First-principles data

Q: What does GGA-PBEsol give for Pd2Cd5Au in Cmmm?
A: The volume is 18 A^3/atom.

Task: estimate the SevenNet-l3i5 (machine-learned potential) result for VWRuC in P-6m2.
Answer: volume 12 A^3/atom

Q: What does PET-OMat-S (machine-learned potential) give for LuMoN3 in Ama2?
A: The volume is 14 A^3/atom.

Task: estimate the N12 result for Ag2HgSiSe3Te in Cm.
Answer: volume 27 A^3/atom

Q: What does GGA-PBEsol give for FeAl in Pm-3m?
A: The volume is 12 A^3/atom.
In experiments on FeAl (Pm-3m), the volume is 12.32 Å³/atom (diffraction).

Q: What does GFN1-xTB (tight binding) give for Ga2AlBP4 in R3m?
A: The volume is 20 A^3/atom.

Task: estimate the SCAN+rVV10 result for Ga4CO4 in I-4.
Answer: volume 13 A^3/atom

Task: estimate the HSE06 result for SrAgSn in P63/mmc.
Answer: volume 28 A^3/atom

Q: What does LAK give for Zr2N2O in I4/mmm ((001) biaxial strain, ε = +0.8%)?
A: The volume is 18 A^3/atom.

Q: What does r²SCAN give for Ag2SnSSe2 in Cmc21?
A: The volume is 27 A^3/atom.

Task: estimate the r²SCAN result for RbY2TlSe4 in P-6m2.
Answer: volume 30 A^3/atom

Q: What does PET-OMat-S (machine-learned potential) give for TiGeSi in C2/c?
A: The volume is 15 A^3/atom.

Task: estimate the r²SCAN result for Sc3Ru2Ni in P4/mmm.
Answer: volume 16 A^3/atom

Q: What does PET-MAD-S 1.6 (machine-learned potential) give for Mg2La2Pd in I4/mmm ((001) biaxial strain, ε = -1.5%)?
A: The volume is 26 A^3/atom.

Task: estimate the r²SCAN+D4 result for BiSbTe3 in P2/m.
Answer: volume 34 A^3/atom

Task: estimate the r²SCAN result for NaLiAg2HfS4 in P-42m ((001) biaxial strain, ε = -2%).
Answer: volume 24 A^3/atom

Task: estimate the PET-MAD-S 1.6 (machine-learned potential) result for CGe in I212121.
Answer: volume 12 A^3/atom

Q: What does SOGGA give for Lu2InS in R-3m?
A: The volume is 22 A^3/atom.

Task: estimate the rMS-RPBEl result for WHfSi2 in Imm2.
Answer: volume 16 A^3/atom

Q: What does GGA-PBEsol give for FeIr3 in Fmmm?
A: The volume is 13 A^3/atom.

Task: estimate the GGA-PBEsol result for Fe2Pt3Ni in C2/m.
Answer: volume 13 A^3/atom

Q: What does GGA-PBEsol give for TiMo2NbC2 in Pm?
A: The volume is 13 A^3/atom.

Task: estimate the r²SCAN result for YNiHgGe2 in I-4m2 ((001) biaxial strain, ε = +2.25%).
Answer: volume 19 A^3/atom

Q: What does PET-OMat-S (machine-learned potential) give for Ca2AlSi3 in Imm2?
A: The volume is 21 A^3/atom.

Task: estimate the r²SCAN+rVV10+SOC result for Sr4Te3 in R-3m.
Answer: volume 41 A^3/atom

Task: estimate the r²SCAN result for RbKLi2Te2 in P4mm.
Answer: volume 31 A^3/atom

Q: What does HSE06+D3(BJ) give for AuAsTe in Cm?
A: The volume is 23 A^3/atom.

Task: estimate the r²SCAN result for Si2N2O (disilicon dinitride oxide) in Cmc21 ((100) biaxial strain, ε = +0.8%).
Answer: volume 12 A^3/atom
In experiments on unstrained Si2N2O (Cmc21), the volume is 11.82 Å³/atom (diffraction).

Task: estimate the LDA result for Ca2HgZnS4 in R3m.
Answer: volume 25 A^3/atom

Task: estimate the r²SCAN result for Mg2NCl (magnesium nitride chloride) in P63/mmc.
Answer: volume 14 A^3/atom

Q: What does HSE06 give for NiPd5GeSi2 in Amm2?
A: The volume is 14 A^3/atom.

Task: estimate the PET-MAD-S 1.6+D3(BJ) (machine-learned potential) result for ordered ZnS0.25Se0.75 in P-43m (at 6 GPa).
Answer: volume 20 A^3/atom